First-principles data

zinc-blende GaN, +2.4% biaxial strain in the (001) plane by DFT (PBEsol) => static dielectric constant κ 11.0 [expt.: unstrained GaN (zincblende, F-43m): static permittivity = 9.3]
layered perovskite Sr2MoO4 (space group #139), at 12 GPa by DFT (PBEsol) => (V − V0)/V0 -6.581 %
WMoSeS2Te, sheet, +1.6% uniaxial strain along a shortest lattice vector by HSE06@PBE => calculated smallest direct gap 2.141 eV
anatase-type SnO2, -3% uniaxial strain along [110], other dimensions held by DFT (PBEsol) => total energy per atom referenced to zero strain 9.510 meV atom⁻¹, applied uniaxial stress (σ > 0 for tension) -7.094 GPa
PbZn4Te5 (lead zinc telluride) (space group #160) by PET-OMAD-S+D3(BJ) (machine-learned potential) (remark: without LO-TO splitting) => highest Γ-point phonon frequency 199 1/cm
BeZnSeTe (space group #156) by PBE+D3(BJ) => volume per atom 22.1 Å^3/atom
LiMnRhO4 (space group Imma), +2% uniaxial strain along [100] by PBE+U => maximum local spin moment 3.306 μB
Ba2Ru2N3F3 (space group #42) by DFT-LDA => N(E) within ~0.2 eV of EF 0.188 states/eV per atom
TaNb6N7 (space group R-3), at 3 GPa by DFT (PBEsol) => N(E) within ~0.4 eV of EF 0.417 states/eV per atom
In2PAs (space group #160), -2.4% biaxial strain in the (11-20) plane by DFT (PBE) => total energy per atom referenced to zero strain 11.02 meV atom⁻¹, average in-plane normal stress (+ tensile, − compressive) -2.666 GPa
MgZnAl4O8 (space group F-43m), +3.6% biaxial strain in the (001) plane, other dimensions held by MACE-MPA-0+D3(BJ) (machine-learned potential) => total energy per atom referenced to zero strain 30.91 meV atom⁻¹, average in-plane normal stress (+ tensile, − compressive) 13.23 GPa
Li2TaNbO6 (lithium tantalum niobium oxide) (space group #148), -2% uniaxial strain along [1-100] by SevenNet-0 (machine-learned potential) => total energy per atom referenced to zero strain 2.541 meV atom⁻¹, applied uniaxial stress (σ > 0 for tension) -3.726 GPa
HfSi2N4 (space group #11) by DFT-LDA (remark: doubtful: it includes the strain energy of another functional's geometry) => ΔHf -1.66 eV per atom
InGaO3 (indium gallium oxide) (space group #161) by PW91 => hole effective mass mh* harmonically averaged over directions 1.528 m₀
MoWS4, sheet by LAK (remark: doubtful) => hole effective mass mh* harmonically averaged over directions 2.850 m₀
FeTaO4 (space group Cmm2) by r2SCAN meta-GGA (remark: not the ground state) => volume per atom 11.2 Å^3/atom
cubic BaTiO3 (space group #221), started as Pmmm by r2SCAN meta-GGA => calculated electronic band gap 2.22 eV [expt.: band gap = 3.41 eV (thermal gap from high-temperature equilibrium conductivity (above 600 C), conductivity minimum vs PO2)]
Cu5NiSn2 intermetallic (space group #25) by MACE-MPA-0 (machine-learned potential) => ΔHf -0.03 eV per atom
Ag12Sn3Sb (silver tin antimonide) (space group #25), +0.8% uniaxial strain along [001] by r2SCAN meta-GGA => distance from tin to the furthest atom in its first coordination sphere 3.079 Å, average lateral strain -0.293 %
Ge2BiSb3Te8 (space group #8), +3% uniaxial strain along [010], other dimensions held by DFT (PBEsol) => total energy per atom referenced to zero strain 6.663 meV atom⁻¹, applied uniaxial stress (σ > 0 for tension) 2.341 GPa
TaSi4C5 (space group #160) by DFT (PBE) => N(E) within ~0.2 eV of EF 0.268 states/eV per atom
B2 RuTi by DFT-LDA (remark: without LO-TO splitting) => highest Γ-point phonon frequency 237 1/cm
WSiC2 (space group #156) by PBEsol+SOC => DOS at the Fermi level 0.240 states/eV per atom, average Fermi velocity 4.822 10⁵ m/s
CoCuAl3 intermetallic (space group #107) by DFT (PBEsol) => volume per atom 12.9 Å^3/atom
KLiTe (potassium lithium telluride) (space group #129), +1% biaxial strain in the (001) plane by DFT (PBE) => total energy per atom referenced to zero strain 0.453 meV atom⁻¹, average in-plane normal stress (+ tensile, − compressive) 0.343 GPa
Mo3Ru5 intermetallic (space group #25), +3% biaxial strain in the (001) plane by r2SCAN meta-GGA => volume per atom 14.8 Å^3/atom
WMoSe4 (tungsten molybdenum selenide) (space group #187), -0.75% biaxial strain in the (0001) plane by GW (G0W0 from PBEsol) => calculated smallest direct gap 1.838 eV [expt.: unstrained WMoSe4 (alloy, P63/mmc): smallest direct gap = 1.6 eV (80 K, reflectance)]
delafossite LaCuO2 (space group #166), +0.75% biaxial strain in the (0001) plane by r2SCAN meta-GGA => total energy per atom referenced to zero strain 1.080 meV atom⁻¹, average in-plane normal stress (+ tensile, − compressive) 1.262 GPa
HfF2I2 (space group Cmmm), -0.8% uniaxial strain along [100] by HSE06@PBE => calculated smallest direct gap 2.893 eV
In3GaN3As (space group #156), +4.5% shear strain between [0001] and [11-20] by PET-OMAD-S (machine-learned potential) => total energy per atom referenced to zero strain 3.288 meV atom⁻¹, σ_shear 1.282 GPa
Ba3ZrTi2O9 (space group Pmm2), at 8 GPa by GLLB-SC => calculated smallest direct gap 4.441 eV
TaNb2V2N5 (space group R3m), at 6 GPa by DFT (PBE) => N(E) within ~0.2 eV of EF 0.624 states/eV per atom